Formula	Space group	System	Method	Remark	Result	expt.
BiPSe3	No. 11	-	PET-MAD-S 1.6 (machine-learned potential)	doubtful: it relaxed to a cell whose proportions differ from the given one's by over 8%; without LO-TO splitting	highest phonon wavenumber at q = 0 (without LO–TO splitting) 360 1/cm	-
Sc4CoCu3	No. 123	-2.4% biaxial strain in the (001) plane	DFT (PBEsol)	-	unit-cell parameter a 3.086 Å; c 13.26 Å; crystal density 5.647 g/cm^3; average nearest-neighbor distance 2.724 Å; d_min(Co–first shell) 2.667 Å; distance from Co to its farthest first-shell neighbor 2.667 Å	-
LiHg2TlTe4	No. 121	-	r2SCANh	-	theoretical band-gap energy 0.85 eV	-
ReW3O12	No. 229	-	DFT (PBEsol)	-	polycrystalline shear modulus in the Voigt-Reuss-Hill approximation 131.4 GPa; polycrystalline Young's modulus (Hill) 335.7 GPa; c11 656.2 GPa; c12 47.93 GPa; c44 68.98 GPa; Hill-averaged Poisson ratio 0.277	-
T′-La-438	-	-	PET-OMAD-S (machine-learned potential)	-	volume 13.3 Å^3/atom	volume = 13.72 Å³/atom (diffraction)
Ca4CoSe5	R-3m	-	DFT (PBEsol)	-	volume 22.6 Å^3/atom	-
C4H10O	No. 1	-	HSE06+D3(BJ)	-	theoretical band-gap energy 7.51 eV	-
CO2	Pnma	-	HSE06+D3	-	length of lattice vector b 5.291 Å; c 3.783 Å; crystal density 1.590 g/cm^3; average nearest-neighbor distance 1.162 Å; d_min(O–first shell) 1.162 Å; distance from O to its farthest first-shell neighbor 1.163 Å	CO2 (cubic, Pa-3): density = 1.56 g/cm³ (194 K)
Zr2SiC	No. 194	-	DFT-LDA	-	volume 15.6 Å^3/atom	-
Co5Pd2Ni	No. 160	-	PET-OMat-S (machine-learned potential)	-	volume 12.2 Å^3/atom	-
Mg4LaAl3	No. 123	-2% biaxial strain in the (100) plane	HSE06 hybrid DFT	-	theoretical band-gap energy 0.00 eV	-
TaNbO5	Pmc21	-	DFT (PBEsol)	-	theoretical min. direct gap 2.684 eV	-
LiTiCoSn	No. 216	on the lattice of LiTiRhSn	optPBE-vdW	-	bulk modulus K 76 GPa	-
Sr4InSi3	Pmm2	-	r2SCAN meta-GGA	-	volume 29.9 Å^3/atom	-
AlNiO3	No. 161	on the lattice of TiNiO3	HSE12s	-	theoretical band-gap energy 0.00 eV	-
Cr2CoGe	No. 216	-	SevenNet-0 (machine-learned potential)	-	c11 200.2 GPa; c12 167.3 GPa; c44 -416.7 GPa	-
ZnWS4	No. 13	-	DFT (PBEsol)	-	polycrystalline shear modulus in the Voigt-Reuss-Hill approximation 16.61 GPa; polycrystalline Young's modulus (Hill) 41.43 GPa; Hill-averaged Poisson ratio 0.247; isotropic aggregate VP 3.106 km s⁻¹; speed of sound (shear waves, polycrystal) 1.801 km s⁻¹; elastic Debye temperature θD 217.8 K	-
tantalum monophosphide	No. 63	+2% biaxial strain in the (001) plane	DFT (PBEsol)	-	volume 15.4 Å^3/atom	-
Lu4ZrAg5	No. 123	-	r2SCAN+SOC	-	electronic density of states near the Fermi level (within about 0.2 eV) 0.752 states/eV per atom	-
In2AlP2As	No. 156	+0.8% biaxial strain in the (0001) plane	r2SCANh	-	theoretical min. direct gap 1.551 eV	-
Cr8Co	No. 139	-1.2% uniaxial strain along [100]	PBEsol+DMFT	-	largest local d moment surviving at long times in the paramagnet 0.752 Bohr magnetons; max. instantaneous d moment 1.959 Bohr magnetons; quasiparticle mass enhancement 1/Z 1.591	-
InAl4N2P3	R3m	+2% biaxial strain in the (0001) plane	DFT (PBEsol)	-	strain energy per atom 8.374 meV atom⁻¹; average of the two in-plane principal stresses (tension taken as positive) 3.850 GPa	-
Hf2InP	No. 194	-	LDA (VWN)	-	electronic density of states near the Fermi level (within about 0.2 eV) 0.304 states/eV per atom	-
CuInSn2O6	R3	+1% uniaxial strain along [11-20]	vdW-DF-cx	-	volume 12.7 Å^3/atom	-